PET-OMAD-S (machine-learned potential) run on Ca2In (Pnma), biaxial ε∥ = -1%, (001) plane finished: strain energy = 1.211 meV per atom, ⟨σ∥⟩ (tension positive) = -0.644 GPa
DFT (PBE) run on cubic GeTe (Fm-3m), -1.5% biaxial strain in the (001) plane (remark: doubtful) finished: strain energy = 5.921 meV per atom
PET-OMat-S (machine-learned potential) run on ReMn2Si (Fm-3m) finished: lowest Γ-point phonon frequency excluding acoustic modes (imaginary reported as negative) = 185.5 cm⁻¹
PBE+D3 run on ordered In0.5Ga0.5S (P-6m2), biaxial ε∥ = +2.25%, (0001) plane finished: computed Eg^dir = 0.623 eV
DFT (PBE) run on TiMn2 (P63/mmc) finished: electronic DOS in a window of about ±0.4 eV centered on the Fermi energy = 1.334 states/eV per atom, largest single-site spin moment (m_max) = 0.005 Bohr magnetons, spin polarization ratio near the Fermi energy = 1.33 %
PET-OMAD-S (machine-learned potential) run on TiTaC (Imma), biaxial ε∥ = +0.75%, (001) plane finished: strain energy = 0.261 meV per atom, ⟨σ∥⟩ (tension positive) = 0.211 GPa
rVV10 run on ordered GeS0.5Se0.5 (Pmn21), pressurized to 1.5 GPa finished: lowest Γ-point phonon frequency excluding acoustic modes (imaginary reported as negative) = 36.85 cm⁻¹
DFT (LDA) run on Ga2AlAs2Sb (P3m1), +1.5% uniaxial strain along [11-20] finished: mean atomic volume = 24.3 Å3/atom
SevenNet-l3i5 (machine-learned potential) run on K2SeBr6 (Fm-3m), +1.5% biaxial strain in the (001) plane finished: mean atomic volume = 34.3 Å3/atom; vs experiment: unstrained K2SeBr6 (Fm-3m): volume 30.91 Å³/atom (diffraction)
MACE-MPA-0 (machine-learned potential) run on ZrHf4N5 (R-3m) finished: lowest Γ-point phonon frequency excluding acoustic modes (imaginary reported as negative) = 69.70 cm⁻¹
WC run on SrRu2As2 (I4/mmm), under uniaxial strain of -3% in the [100] direction, other dimensions fixed finished: electronic DOS in a window of about ±0.2 eV centered on the Fermi energy = 0.373 states/eV per atom
GW (G0W0 from PBE) run on LiNbF6 (R-3) finished: computed Eg^dir = 9.606 eV